Computed values

At the PET-MAD-S 1.6 (machine-learned potential) level, tetragonal As1 F5 K2 [I4mm] shows a softest optical mode frequency at q = 0 (negative if unstable) of 74.47 cm^-1.
At the PBEsol level, LiGaSSe [I212121] shows a softest optical mode frequency at q = 0 (negative if unstable) of 83.06 cm^-1, a direction-averaged optical dielectric constant of 5.550 and a n_∞ (orientational average) of 2.356.
According to PBEsol, orthorhombic Mo2 Si4 Ta1 Ti1 [Pmm2] has a softest optical mode frequency at q = 0 (negative if unstable) of 38.24 cm^-1.
At the r2SCAN level, MgSiO3 post-perovskite [Cmcm] shows a softest optical mode frequency at q = 0 (negative if unstable) of 206.7 cm^-1, a direction-averaged optical dielectric constant of 3.183 and a n_∞ (orientational average) of 1.784. As measured, MgSiO3 (Pbca) has an electronic permittivity of 2.76 (along a, 60 K, polarised infrared reflectance). As measured, MgSiO3 (enstatite (orthorhombic)) has a refractive index of 1.65 (at 589 nm, single value).
At the HISS level, Cu2Ge [Fm-3m] shows a softest optical mode frequency at q = 0 (negative if unstable) of 136.4 cm^-1.
At the r2SCAN level, rhombohedral Al4 As1 P1 Sb2 [R3m] (shear strain of +2.4% between the [1-100] and [11-20] directions) shows a softest optical mode frequency at q = 0 (negative if unstable) of 46.87 cm^-1.
At the PET-OMAD-S (machine-learned potential) level, orthorhombic C1 Hf1 N2 Zr2 [Imm2] shows a softest optical mode frequency at q = 0 (negative if unstable) of 155.4 cm^-1.
At the PET-OMat-S (machine-learned potential) level, Ba2Te2SeS [P1] (+2.4% biaxial strain in the (001) plane, other dimensions held) shows a softest optical mode frequency at q = 0 (negative if unstable) of 23.02 cm^-1.
At the HSE06 level, tetragonal Ru2 Sb2 Y1 [I4/mmm] shows a softest optical mode frequency at q = 0 (negative if unstable) of 83.00 cm^-1.
According to PBEsol, cubic Bi1 Rh1 Ti1 [F-43m] has a softest optical mode frequency at q = 0 (negative if unstable) of 180.3 cm^-1, a direction-averaged optical dielectric constant of 21.80, a mean κ_lat (T = 300 K) of 13.37 W/(m·K), a Tr(κ_L)/3 at 300 K with zero isotopic mass variance of 13.50 W/(m·K), a n_∞ (orientational average) of 4.669 and a n_e − n_o of 0.000.
At the PBEsol level, CdZn2S3 [Cc] (at 8 GPa) shows a softest optical mode frequency at q = 0 (negative if unstable) of 41.52 cm^-1, a direction-averaged optical dielectric constant of 6.204 and a n_∞ (orientational average) of 2.491.
At the r2SCAN level, Li2TlI3 [P-4m2] shows a softest optical mode frequency at q = 0 (negative if unstable) of 17.89 cm^-1, a direction-averaged optical dielectric constant of 3.936 and a n_∞ (orientational average) of 1.984.
At the MACE-MPA-0 (machine-learned potential) level, tetragonal Ag1 Cd2 Ga1 O4 [I-42m] shows a softest optical mode frequency at q = 0 (negative if unstable) of 42.43 cm^-1.
According to SevenNet-0 (machine-learned potential), rhombohedral C1 Cs1 N1 O1 [R3m] has a softest optical mode frequency at q = 0 (negative if unstable) of 82.09 cm^-1.
At the PET-OMAD-S+D3(BJ) (machine-learned potential) level, trigonal Mo3 S1 Se7 W1 [P3m1] shows a softest optical mode frequency at q = 0 (negative if unstable) of 22.77 cm^-1.
At the r2SCAN level, orthorhombic Ba1 Cd1 Sb2 Sr1 [Cmc21] shows a softest optical mode frequency at q = 0 (negative if unstable) of 50.65 cm^-1.
At the PBEsol level, PdPt2Sb2 [R-3m] (+2% uniaxial strain along [1-100], other dimensions held) shows a softest optical mode frequency at q = 0 (negative if unstable) of 67.19 cm^-1.
At the PBEsol level, tetragonal As1 Lu1 O1 Zn1 [P4/nmm] shows a softest optical mode frequency at q = 0 (negative if unstable) of 45.44 cm^-1.
At the PBEsol level, rhombohedral Cd4 S1 Se3 [R3m] ((0001) plane strained biaxially by +2%, remaining dimensions unchanged) shows a softest optical mode frequency at q = 0 (negative if unstable) of 29.55 cm^-1.
According to rVV10, rhombohedral Sn3 Te8 Zr1 [R-3m] has a softest optical mode frequency at q = 0 (negative if unstable) of 20.90 cm^-1.
At the r2SCAN level, Ti2BN [Cmcm] (+1.5% shear strain between [100] and [010]) shows a softest optical mode frequency at q = 0 (negative if unstable) of 181.3 cm^-1.
At the HSE06 level, Cd3HgZn2Te6 [Cm] (+3% biaxial strain in the (100) plane, other dimensions held) shows a softest optical mode frequency at q = 0 (negative if unstable) of 29.90 cm^-1.
At the LDA level, tetragonal Mo1 Pt2 W1 [P4/mmm] shows a softest optical mode frequency at q = 0 (negative if unstable) of 95.86 cm^-1.
At the PBEsol level, tetragonal Cd1 O2 Zn1 [I41/amd] shows a softest optical mode frequency at q = 0 (negative if unstable) of -85.44 cm^-1.